DFT results

Task: estimate the r2SCAN result for Rb2ReCl6(111) surface [#225] (film thickness 17.2 Å) (remark: not the ground state).
Answer: calculated electronic band gap 1.86 eV

Q: What does HSE06 give for Y4IrAg3 [P4/mmm]?
A: The calculated electronic band gap is 0.00 eV.

Task: estimate the SCAN+rVV10 result for KLiZnTe2(100) surface [#12] (film thickness 6.0 Å).
Answer: calculated electronic band gap 1.90 eV

Q: What does HSE06 give for a (110) slab of MoPtPd (thickness: approx. 11 Å, indexing: ordered cell, substitution: Ni for outermost Pd)?
A: The calculated electronic band gap is 0.00 eV.

Q: What does HISS+SOC give for a (100) slab of Ba2As (ca. 10 Å thick, outermost barium exchanged for strontium)?
A: The calculated electronic band gap is 0.00 eV.

Q: What does PBEsol give for Cs3KHf4Te8 [#160]?
A: The calculated electronic band gap is 0.00 eV.

Task: estimate the HSE06 result for a (010) slab of lead disulfide (PbS2) (ca. 10 Å thick, outermost lead exchanged for tin).
Answer: calculated electronic band gap 0.99 eV

Task: estimate the HSE03 result for MnCo3Fe6Ni6 [I4mm].
Answer: calculated electronic band gap 0.00 eV

Task: estimate the HSE06 result for MoCo2(10-10) surface [#194] (film thickness 8.0 Å).
Answer: calculated electronic band gap 0.00 eV

Q: What does HSE06 give for Ti4C3Bi(11-20) surface [#166] (film thickness 7.9 Å)?
A: The calculated electronic band gap is 0.00 eV.

Q: What does HISS+SOC give for the (010) face of trilithium tantalate (Li3TaO4) [#12] (film thickness 4.6 Å)?
A: The calculated electronic band gap is 3.18 eV.
In experiments on bulk Li3TaO4 (alloy, Fm-3m), the band gap is 4.65 eV.

Task: estimate the HSE06 result for Ti2TaFe(110) surface [#123] (film thickness 6.3 Å).
Answer: calculated electronic band gap 0.00 eV

Task: estimate the HSE06 result for CaLaAl2Si2 [#12].
Answer: calculated electronic band gap 0.00 eV

Task: estimate the HSE06 result for ZrCr2Al4 [#139].
Answer: calculated electronic band gap 0.00 eV

Task: estimate the HSE03 result for Fe4PdNi5(110) surface [#47] (film thickness 8.2 Å).
Answer: calculated electronic band gap 0.00 eV

Q: What does rMS-RPBEl give for Nb2Ni7(001) surface [#12] (film thickness 5.9 Å)?
A: The calculated electronic band gap is 0.00 eV.

Task: estimate the PBEsol result for Rb2CuAuCl6 [#139].
Answer: calculated electronic band gap 0.16 eV

Q: What does PBEsol+DMFT give for RePt3Fe4 [#42] (remark: not the ground state)?
A: The calculated electronic band gap is 0.00 eV.

Q: What does HSE06 give for Ti3PdAl2 [Cmmm]?
A: The calculated electronic band gap is 0.00 eV.

Task: estimate the rev-vdW-DF2 result for TaRu3Ge2(110) surface [#123] (film thickness 8.5 Å).
Answer: calculated electronic band gap 0.00 eV

Task: estimate the HSE06 result for BaSrZnSeO6 [#216].
Answer: calculated electronic band gap 1.69 eV

Q: What does LDA give for Y2Ta2C3(001) surface [#12] (film thickness 16.3 Å)?
A: The calculated electronic band gap is 0.00 eV.

Task: estimate the PBEsol result for a (101) slab of Pd4Si (ca. 9 Å thick, outermost palladium exchanged for platinum).
Answer: calculated electronic band gap 0.00 eV

Task: estimate the PBEsol+DMFT result for CoAgCu [#10].
Answer: calculated electronic band gap 0.00 eV

Task: estimate the r2SCAN result for SrCa2Zn2Si2(11-20) surface [#166] (film thickness 4.2 Å).
Answer: calculated electronic band gap 0.00 eV

Q: What does HISS give for a (101) film of W2Cr (about 12 Å thick ({310} on the underlying cubic axes))?
A: The calculated electronic band gap is 0.00 eV.

Q: What does WC give for the (010) surface of Ta5Ru [Cmmm] (20.5 Å film)?
A: The calculated electronic band gap is 0.00 eV.

Q: What does r2SCAN+rVV10 give for 3R-calcium digermanide?
A: The calculated electronic band gap is 0.00 eV.

Q: What does TASK give for a freestanding sheet of PbMn2Br6 [#12] (2 layers thick)?
A: The calculated electronic band gap is 4.16 eV.

Task: estimate the r2SCAN result for Cs2LiSb [#63].
Answer: calculated electronic band gap 1.35 eV

Task: estimate the HSE06 result for the (10-10) surface of Sr6SiSn2 [P-62m] (14.9 Å film).
Answer: calculated electronic band gap 0.00 eV

Q: What does HSE06 give for a sheet of GeSb2Te4 [R3m] (2 layers) (remark: doubtful: the gap is so narrow that the bands may be crossed or inverted)?
A: The calculated electronic band gap is 0.07 eV.